First-principles data

formula; symmetry; case; theory; remark; result; lab value
NbW3; #123; -; MACE-MPA-0 (machine-learned potential); -; atomic volume 17 A^3/atom; -
C; Ia-3; (001) surface, 6.7 Å film, hydrogen-capped; GGA-PBEsol; -; theoretical minimum vertical band gap 2.605 eV; bulk C (diamond, Fd-3m): smallest direct gap = 7.3 eV (Γ25'v to Γ15c)
CdSnO3 (cadmium metastannate); #12; (001) surface plane, 21.1 Å thin film; GGA-PBE; -; theoretical VBM–CBM gap 0.9 eV; bulk CdSnO3 (Pnma): optical gap = 3.0 eV (at an unstated temperature)
CdInAlO4; Imma; -; r²SCAN; -; "a-axis lattice constant 6.009 Å; unit-cell parameter b 6.370 Å; cell parameter along the c axis 8.888 Å"; -
zinc-blende ZrC; F-43m; neutral Zr interstitial, 32-atom cell, C-rich; SevenNet-l3i5 (machine-learned potential); -; E_form 3.4 eV; -
MgCdPI; #156; As at the P position (As_P), -1% biaxial strain in the (0001) plane (indexed on the ordered cell), 1 in 9; HSE; -; "theoretical largest energy gap near the Fermi level 1.092 eV; theoretical electronic gap between occupied and empty levels 1.092 eV"; -
ZrN; I4/mmm; neutral Zr vacancy, under -3% of biaxial strain in the (001) plane, 32-atom cell, Zr-rich; GGA-PBE; -; E_form 2.7 eV; -
SnSiO4(010) surface; #65; 9.7 Å thin film; LDA; -; surface energy per unit area 1.6 J/m²; -
CaBe2Ge2; #129; -; r²SCAN; doubtful: it includes the strain energy of another functional's geometry; E_form -0.3 eV/atom; -
PdNiGe2; P21/m; -; vdW-DF; -; N(E) within ~0.2 eV of EF 0.315 states/eV per atom; -
Sn2Ge2SeTe3(010) surface; #8; 10.8 Å thin film; LDA; -; IP 5.0 eV; -
Hf3S4Se2; -; P at the S position (P_S) (site 1 of 2) in a sheet, sublattice concentration 1/12; GGA-PBE; -; "a-axis lattice constant 3.675 Å; unit-cell parameter b 19.09 Å; vertical height h between the lowest and highest atoms 3.303 Å; average nearest-neighbor distance at the 3-coordinate dopant site 2.547 Å; areal strain based on area per atom -0.899 %"; -